Computed values

According to hybrid DFT (HSE06), CrCdAlF6 (P312) has a cell volume per atom of 16.4 Å^3/atom.

At the PET-OMAD-S (machine-learned potential) level, MgC2 (C2/m) shows a cell volume per atom of 11.9 Å^3/atom.

At the PET-OMat-S (machine-learned potential) level, Zn4SSeTe2 (Amm2) shows a cell volume per atom of 25.6 Å^3/atom.

According to hybrid DFT (HSE06), Ca2BiSb2 (Immm) has a cell volume per atom of 30.4 Å^3/atom.

According to hybrid DFT (HSE06), Nb10CoRh (C2/m) (+1.5% equibiaxial strain in (100)) has a cell volume per atom of 17.0 Å^3/atom.

According to SevenNet-l3i5+D3(BJ) (machine-learned potential), Zn3Se2Te (Imm2) (-1.5% equibiaxial strain in (001)) has a cell volume per atom of 24.2 Å^3/atom.

According to DFT-PBEsol, Sr2Ca2MgCdAs2Sb2 (Cm) has a cell volume per atom of 28.6 Å^3/atom.

At the DFT-PBEsol level, Ta2V2WCr (P4mm) shows a cell volume per atom of 14.7 Å^3/atom.

According to SCAN+rVV10, BaCdO2 (P3121) has a cell volume per atom of 19.4 Å^3/atom. As measured, BaCdO2 (Pnma) has a volume of 16.86 Å³/atom (diffraction).

At the DFT (LDA) level, MgCd3HgO5 (P1) shows a cell volume per atom of 15.1 Å^3/atom.

At the HSE03 level, Zn2GaAl (C2/m) shows a cell volume per atom of 16.2 Å^3/atom.

According to DFT (r2SCAN), WTi2Pt (P4/mmm) has a cell volume per atom of 15.5 Å^3/atom.

At the DFT (LDA) level, Sc4PSe3 (Pm-3m) (+2% equibiaxial strain in (111)) shows a cell volume per atom of 19.1 Å^3/atom.

At the hybrid DFT (HSE06) level, La4Te2Se2H3F (Cm) shows a cell volume per atom of 21.6 Å^3/atom.

At the DFT-PBEsol level, ZrAuGe2 (P4/mmm) shows a cell volume per atom of 17.4 Å^3/atom.

According to DFT (r2SCAN), LaZnAl (P4/nmm) has a cell volume per atom of 23.5 Å^3/atom.